Calculated properties

Compound & Space group & Case & Theory & Result & measured \\
\hline
CoSi$_{2}$-contacted silicon with a type-B interface and a doping level of 2.5×10²⁰/cm³ & - & - & our DFT code (LDA) & n-type barrier height φ$_{Bn}$ 0.381 eV; interfacial work of separation 3.24 J m-2; depth of the Fermi level in the slab's own bands 0.00 eV; base-10 logarithm of the contact resistivity to p-type material -9.01 Ω cm² & - \\
monoclinic BiBr$_{3}$ & C2/m & - & optB86b-vdW & cell volume per atom 35.4 Å³ per atom & volume 36.37 Å³/atom (diffraction) \\
tin-doped Al$_{42}$Ga$_{6}$N$_{48}$ subjected to +1.5% strain & - & - & our DFT code (r²SCAN, Freysoldt) & depth of the (+/−) level 0.474 eV; U parameter of the defect centre -0.210 eV; optical ionization energy 1.63 eV & - \\
orthorhombic AgTaO(SeO$_{3}$)$_{2}$ & Cmcm & - & r²SCAN+rVV10 & heat of formation -1.50 eV atom⁻¹ & - \\
tetragonal ScSiTe & P4/nmm & - & r²SCAN+D4 & heat of formation -0.81 eV atom⁻¹ & - \\
B2 ZrOs(110) surface & - & - & PBE & surface energy σ 2.31 J m-2 & - \\
CaMg2Bi2 & P-3m1 & - & r²SCAN+rVV10 & D$_{calc}$ 5.66 g cm⁻³; decomposition energy (negative if stable) -93 meV/atom; cohesive energy E$_{c}$ 2.89 eV atom⁻¹ & density 5.8 g/cm³ (Al2CaSi2 type, direct density measurement) \\
CsLaRu4As4 & P4/mmm & (001) surface, another cut & PBE & surface energy σ 0.43 J m-2 & - \\
trigonal CuZn$_{4}$ & P$\bar{3}$m1 & - & r2SCAN & heat of formation -0.02 eV atom⁻¹ & - \\
orthorhombic Sr$_{3}$Pd$_{2}$As$_{2}$ & Immm & - & the learned potential PET-MAD & energy above the crystal of the most stable alternative structure found, with both relaxed and evaluated by a machine-learned potential -11 meV/atom & - \\
AlB2-type ThNi$_{2}$(10$\bar{1}$1) surface & - & spin polarization neglected & PBE & surface energy σ 1.20 J m-2 & - \\
HfZrO2 & P31m & - & r2SCAN & magnetic moment 0.00 μB per atom & - \\
Ho2Ni2In & Cmmm & - & r2SCAN & heat of formation -0.57 eV atom⁻¹ & - \\
TlAl2AsS2 & P-4m2 & - & r²SCAN+rVV10 & cell volume per atom 23.0 Å³ per atom & - \\
hexagonal BN(0001) surface & P6$_{3}$/mmc & - & r²SCAN+D4 & surface energy σ 0.13 J m-2 & - \\
CuAlS2, doped with 10^18 cm⁻³ As, grown at 950 °C with anion share 1 and copper share 0.75 & - & - & VASP (PBEsol) & supersaturation Δμ -0.120 eV & - \\